Simulation summary

Calculations on MgAl2O4 spinel (space group Fd-3m) with vdW-DF2 yield a theoretical direct band gap of 5.12 eV.
Experimentally, SnBaO3 (Pm-3m) has a smallest direct gap of 3.57 eV (cubic perovskite, single crystal, 300 K, STEM-EELS). Calculations on cubic SnBaO3 (space group Pm-3m) with DFT-LDA yield a theoretical direct band gap of 1.61 eV.
In the lab, Hg6Cs2S7 (P42nm) shows a band gap of 1.63 eV (tetragonal). Calculations on Hg6Cs2S7 (space group P4_2nm) (at the r2SCAN+rVV10 geometry) with HSE06 with spin-orbit coupling yield a theoretical direct band gap of 1.52 eV.
Calculations on siderite (FeCO3) with vdW-DF2 yield a theoretical direct band gap of 0.49 eV.
Experiment gives AuTeI (P21/c) an optical gap of 0.9 eV (approximate value, spectral reflectance). Calculations on AuTeI (space group P21/c) (on the r2SCAN+rVV10 structure) with QSGW yield a theoretical direct band gap of 1.73 eV.
With HSE06 hybrid DFT, we obtain for alpha-KNO3 (space group Pnma) a theoretical direct band gap of 5.12 eV.
Measurements on HgCl2 (Pnma) find a band gap of 4.4 eV. With HSEsol, we obtain for HgCl2 (space group Pnma) a theoretical direct band gap of 4.21 eV.
Experimentally, K2CeP2O8 (P21/c) has a band gap of 2.46 eV (optical absorption). With optB88-vdW, we obtain for K2CeP2O8 (space group I4_1/amd) a theoretical direct band gap of 1.46 eV.
With r2SCANh, we obtain for AgPdI3O9 (space group P-1) a theoretical direct band gap of 2.95 eV.
With mTASK, we obtain for NbBr5 (space group P-1) (at the r2SCAN+rVV10 geometry) a theoretical direct band gap of 2.32 eV.
With evGW0, we obtain for WNa3O4Cl (space group P4/nmm) (single point on the r2SCAN geometry) a theoretical direct band gap of 8.11 eV.
Calculations on BiCdO2Cl (space group P21/m) (on the r2SCAN+rVV10 structure) with HSE06 with spin-orbit coupling yield a theoretical direct band gap of 4.19 eV.
Calculations on Ta4Ba5O15 (space group P-3m1) with DFT (PBE) yield a theoretical direct band gap of 3.20 eV.
With G0W0 from r2SCAN, plus r2SCAN's shift by spin-orbit coupling, we obtain for gamma-Ge3N4 (space group Fd-3m) (single point on the r2SCAN geometry) a theoretical direct band gap of 3.64 eV.
Calculations on P2Se5 (space group P21/c) with HSE06+D3 yield a theoretical direct band gap of 1.86 eV.
In the lab, EuK2GeSe5 (P21/c) shows a band gap of 1.84 eV (monoclinic). With r2SCANh, we obtain for EuK2GeSe5 (space group P2_1/c) a theoretical direct band gap of 1.20 eV.